Computed values

Compound & Symmetry & Case & measured & Method & Remark & Result \\
\hline
Ge$_{2}$V$_{2}$Te$_{5}$ & P$\bar{3}$m1 & P$\bar{3}$m1-ordered, unlike-pair fraction 43% & - & GGA-PBEsol & - & largest atomic spin magnetic moment 2.076 Bohr magnetons \\
zirconium vanadium lead oxide ZrV$_{6}$Pb$_{2}$O$_{18}$ & P1 & - & - & PBE+U & - & largest atomic spin magnetic moment 1.030 Bohr magnetons \\
rubidium chromium tungsten oxide Rb$_{2}$CrW$_{3}$O$_{12}$ & C2/m & - & - & PBE+U & - & largest atomic spin magnetic moment 2.060 Bohr magnetons \\
chromium gallium oxide CrGaO$_{3}$ & R32 & - & - & PBE+U & - & largest atomic spin magnetic moment 2.716 Bohr magnetons \\
cesium strontium vanadium oxide Cs$_{2}$SrV$_{4}$O$_{12}$ & P4/mmm & - & - & PBE+U & - & largest atomic spin magnetic moment 0.000 Bohr magnetons \\
Rb$_{2}$V$_{2}$Sb$_{2}$O$_{7}$ & P$\bar{3}$m1 & - & - & PBE+U & - & largest atomic spin magnetic moment 1.830 Bohr magnetons \\
Cd3MnAs2I2 & P3m1 & spins ferromagnetic & - & r²SCAN & - & largest atomic spin magnetic moment 4.281 Bohr magnetons \\
Pt$_{2}$MnGa intermetallic & Fm$\bar{3}$m & lattice fixed to that of Co$_{2}$MnGa & - & GGA-PBEsol & - & largest atomic spin magnetic moment 3.095 Bohr magnetons \\
cesium potassium manganese fluoride CsKMnF$_{4}$ & I4mm & lattice fixed to that of RbKMnF$_{4}$ & - & GGA-PBEsol & - & largest atomic spin magnetic moment 4.436 Bohr magnetons \\
manganese nickel vanadium oxide MnNiV$_{4}$O$_{12}$ & C2 & - & - & PBE+U & - & largest atomic spin magnetic moment 4.560 Bohr magnetons \\
spinel CoCr2O4 & Fd-3m & - & - & rSCAN & - & largest atomic spin magnetic moment 2.823 Bohr magnetons \\
CrVO4-type FeVO$_{4}$ & - & strained +0.75% in shear between [001] and [010] & unstrained FeVO4 (P-1): ordered moment = 4.51 μB (for Fe, the largest of three sites, along the ellipse's major axis, at 2 K, by neutron diffraction) & RPBE & not the ground state & largest atomic spin magnetic moment 3.985 Bohr magnetons \\
calcium manganese arsenide CaMn$_{2}$As$_{2}$ & P$\bar{3}$m1 & +2% (0001) biaxial strain & - & GGA-PBEsol & - & largest atomic spin magnetic moment 3.590 Bohr magnetons \\
calcium iron tantalum oxide CaFe$_{2}$Ta$_{2}$O$_{9}$ & Cmc2$_{1}$ & - & - & r²SCAN & - & largest atomic spin magnetic moment 3.990 Bohr magnetons \\
manganese iodide MnI$_{2}$ & C2/m & uniaxial strain ε = -1.6% along [010] & unstrained MnI2 (trigonal, P-3m1): ordered moment = 4.6 μB (for Mn, 1.3 K) & GGA-PBE & - & largest atomic spin magnetic moment 4.217 Bohr magnetons \\
Co3Zn2O8 & P63mc & -1% biaxial strain in the (0001) plane & - & r²SCAN & - & largest atomic spin magnetic moment 0.672 Bohr magnetons; elastic strain energy 2.400 meV atom⁻¹; ⟨σ$_{∥}$⟩ (tension positive) -3.721 GPa \\
scandium chromium palladium silicide Sc$_{2}$CrPdSi$_{3}$ & Pnma & - & - & GGA-PBE & - & largest atomic spin magnetic moment 2.820 Bohr magnetons \\
Li$_{2}$Cu$_{2}$TeO$_{6}$ & C2/m & - & - & GGA-PBEsol & - & largest atomic spin magnetic moment 0.546 Bohr magnetons \\
thortveitite-type Mn$_{2}$P$_{2}$O$_{7}$ & - & - & - & LDA & - & largest atomic spin magnetic moment 4.365 Bohr magnetons \\
sodium magnesium cobalt silicide NaMgCo$_{6}$Si$_{4}$ & Imm2 & - & - & GGA-PBE & - & largest atomic spin magnetic moment 0.000 Bohr magnetons \\
cadmium manganese sulfide CdMnS$_{2}$ & Cm & - & - & mBJ & - & largest atomic spin magnetic moment 4.357 Bohr magnetons \\
zinc chromium iron oxide Zn$_{2}$Cr$_{3}$FeO$_{8}$ & C2/m & - & - & PBE+U & - & largest atomic spin magnetic moment 4.290 Bohr magnetons \\
EuNi2Cd9 & P6/mmm & - & - & PBE+U & - & largest atomic spin magnetic moment 6.750 Bohr magnetons \\
Ta6Co8Zn15 & Fm-3m & - & - & GGA-PBE & - & largest atomic spin magnetic moment 0.000 Bohr magnetons \\
Tl2LiFeF6 & P-3m1 & - & - & r²SCAN & - & largest atomic spin magnetic moment 4.231 Bohr magnetons \\
sodium lithium iron fluoride NaLiFe$_{2}$F$_{6}$ & Amm2 & uniaxial strain ε = +2% along [001] & - & LDA & - & largest atomic spin magnetic moment 3.638 Bohr magnetons \\
copper scandium aluminum oxide Cu$_{2}$ScAl$_{3}$O$_{8}$ & R$\bar{3}$m & - & - & GGA-PBEsol & - & largest atomic spin magnetic moment 0.611 Bohr magnetons \\
Ag2Cr3TaO8 & P63mc & - & - & PBE+U & - & largest atomic spin magnetic moment 3.000 Bohr magnetons \\
LiCoP$_{2}$O$_{7}$ & P1 & - & - & r²SCAN & - & largest atomic spin magnetic moment 3.130 Bohr magnetons \\
AlBi2FeO6 & R3 & - & - & r²SCAN & - & largest atomic spin magnetic moment 4.095 Bohr magnetons \\
manganese aluminum phosphide Mn$_{4}$Al$_{13}$P$_{4}$ & F$\bar{4}$3m & - & - & GGA-PBE & - & largest atomic spin magnetic moment 1.190 Bohr magnetons \\
Li$_{2}$Pd$_{3}$Ni$_{3}$ intermetallic & Pbam & - & - & GGA-PBE & - & largest atomic spin magnetic moment 0.640 Bohr magnetons \\